1. NiRhSn4 (space group No. 123), (112) face, no spin: DFT-r2SCAN work function 4.5 eV
2. MgAl2SiN4 (space group No. 121): DD-r²SCANH lowest direct band-to-band transition energy minus band gap in DD-r2SCANH 0.20 eV
3. Rh2Se3 (space group No. 60): r²SCAN+rVV10 cell volume per atom 18 Å^3/atom
4. HoRh2P2 (space group P4/nmm), (112) surface: DFT-r2SCAN work function 4.3 eV
5. In3SiO6 (space group No. 148): DFT-r2SCAN phonon-limited resistivity at 300 K along the most conductive direction (r2SCAN) 72.93 uOhm cm, resistivity anisotropy ρ_max/ρ_min (r2SCAN) 1.06, r2SCAN electron-phonon resistivity at 77 K in the Ziman approximation 9.39 uOhm cm, phonon-limited (1/ρ)(dρ/dT) at T = 300 K from r2SCAN 0.403 % per K, τ_Drude (300 K, r2SCAN) 6.9 fs, unscreened plasma frequency ω_p from the r²SCAN functional 3.09 eV
6. MnIrO4 (space group I41md): DFT-r2SCAN phonon mean free path at which the normalized cumulative κ_L reaches 0.5 (BTE with r2SCAN, T = 300 K) 161.8 nm, relative weight of four-phonon processes in the scattering of heat-conducting phonons at 300 K (r2SCAN Boltzmann transport) 2.0 %
7. SrRhSn3 (space group No. 107): DFT-r2SCAN ΔH_f -0.6 eV per atom
8. Al2CTe (space group No. 122): DFT-r2SCAN ion-clamped dielectric constant (r²SCAN) 8.36
9. MgCd2ZnSe4 (space group No. 82): an independent-particle absorption spectrum (r²SCAN+rVV10, shifted to G0W0's gap) absorption onset (α = 1 μm⁻¹) 2.61 eV, long-wavelength birefringence in the independent-particle approximation 0.014, spread in the absorption edge across light polarizations 0.02 eV, n(0) (IPA) 2.32, IPA optical dielectric constant 5.36, theoretical absorption onset relative to the band gap 0.03 eV
10. Cu3VS4 (space group No. 215): DFT-HSE06 total magnetic moment per atom 0.0 μB/atom
11. Ag3SnTe3 (space group No. 14): r²SCAN+rVV10 total magnetic moment per atom 0.0 μB/atom
12. K3Cu(CN)4 (tripotassium tetracyanocuprate) (space group No. 161): r²SCAN+rVV10 shear modulus 8 GPa, elastic modulus (E) 21 GPa
13. In3Se4 (space group R-3m): r²SCAN+rVV10 ρ 6.22 g/cm3, energy relative to competing phases 11 meV atom⁻¹, E_coh 3.34 eV per atom, N(E_F) 0.14 per eV per atom
14. Zr4Al2S (space group C2/m): DFT-r2SCAN shear modulus 56 GPa, elastic modulus (E) 146 GPa
15. Ca2GeO4 (calcium orthogermanate) (space group No. 62): r²SCAN+rVV10 ΔH_f -2.8 eV per atom
16. Ba8P5Br (space group No. 82), (110) face: r²SCAN+rVV10 (remark: may be polar) specific surface energy 0.7 J/m2
17. Ba2TaNb4O9 (space group No. 123): DFT-r2SCAN ratio of the second-largest to the largest principal plasma energy 1, solar absorptance of a flat surface 62 %, T_vis (daylight, 10 nm thick film) 51 %, localised surface plasmon Q factor (−ε_1/ε_2) for 633 nm light 0.00, spectral reflectance at 633 nm 31 %, reflectivity difference ΔR between polarisations at λ = 633 nm 9 points
18. ordered CaTe0.25S0.75 (space group No. 221): DFT-r2SCAN r2SCAN Boltzmann-transport lattice thermal conductivity κ_l along the best-conducting direction at 300 K 5.61 W/m·K
19. Y4Ni3Ir (space group No. 25): DFT-r2SCAN total magnetic moment per atom 0.0 μB/atom
20. beta-Mn-type Mo3Al2C, (221) face: DFT-r2SCAN specific surface energy 2.3 J/m2
21. Zr6CuBi2 (space group No. 189): r²SCAN+rVV10 total magnetic moment per atom 0.0 μB/atom
22. LiCuGa2Te4 (space group I-4): Boltzmann equation in r²SCAN+rVV10 ratio of coherence conductivity κ_c to total lattice thermal conductivity κ_L at 300 K (BTE with the r2SCAN functional) 1.00 %, ratio of κ_L in the most conductive direction to that in the least conductive at 300 K (Boltzmann transport, r²SCAN) 1.03, lattice thermal conductivity along the least conductive direction at 300 K (BTE, r2SCAN) 7.69 W/m·K, mean phonon Γ/ω at 300 K (r2SCAN BTE) 1.40 %, average lattice thermal conductivity at 300 K (r2SCAN+rVV10) 7.76 W/m·K
23. CoHf6N4 (space group No. 63): DFT-r2SCAN ratio of the second-largest to the largest principal plasma energy 0.95, solar absorptance of a flat surface 42 %, T_vis (daylight, 10 nm thick film) 29 %, localised surface plasmon Q factor (−ε_1/ε_2) for 633 nm light 0.21, spectral reflectance at 633 nm 56 %, reflectivity difference ΔR between polarisations at λ = 633 nm 12 points
24. Bi3AlS6 (space group No. 36): r²SCAN+rVV10 lattice thermal conductivity along the a axis at 300 K from the Boltzmann transport equation with r2SCAN 0.63 W/m·K, lattice thermal cond. κ_latt ∥ b (T = 300 K, r2SCAN, Boltzmann eq.) 0.51 W/m·K, lattice thermal conductivity along the c axis at 300 K (BTE, r2SCAN) 0.76 W/m·K, phonon mean free path at which the normalized cumulative κ_L reaches 0.5 (BTE with r2SCAN, T = 300 K) 5.6 nm, κ_L (avg., isotopically pure, 300 K, r2SCAN-BTE) 0.64 W/m·K, relative weight of four-phonon processes in the scattering of heat-conducting phonons at 300 K (r2SCAN Boltzmann transport) 23.7 %
25. CsAgSn3 (space group No. 107): r²SCAN+rVV10 cell volume per atom 30 Å^3/atom
26. KBi2 (space group No. 227): r²SCAN+rVV10 cell volume per atom 35 Å^3/atom
27. Pb5Te6 (space group No. 12): r²SCAN+rVV10 total magnetic moment per atom 0.0 μB/atom
28. chernovite (yttrium arsenate): DFT-HSE06 ΔH_f -2.5 eV per atom
29. Mg2Pd3In3 (space group No. 166), pH: 7: a Pourbaix diagram (r²SCAN, with tabulated energies of ions and oxides) ΔG_pbx (pH 7, 1.23 V) 3.11 eV per atom, atomic fraction lost to dissolution or gas evolution at pH 7 and 1.23 V (excluding O and H) 25 %, Pilling–Bedworth ratio for the O-containing solids formed at pH 7 and 1.23 V 1.7
30. LiZr2N3 (space group No. 63): DFT-HSE06 theoretical minimum direct band gap 1.35 eV, bandgap calculated with spin–orbit coupling (SOC) 1.34 eV, ρ 4.67 g/cm3, energy relative to competing phases 110 meV atom⁻¹
31. Ca5Bi3 (space group No. 193): r²SCAN+rVV10 ΔH_f -1.0 eV per atom
32. ZrNi4Pt (space group F-43m), gap: HSE06: r²SCAN, with independent particles thickness for OD 3 at 193 nm 50 nm, refractive index n of the film at 193 nm 1.31, optical constant k of the film at 193 nm 2.20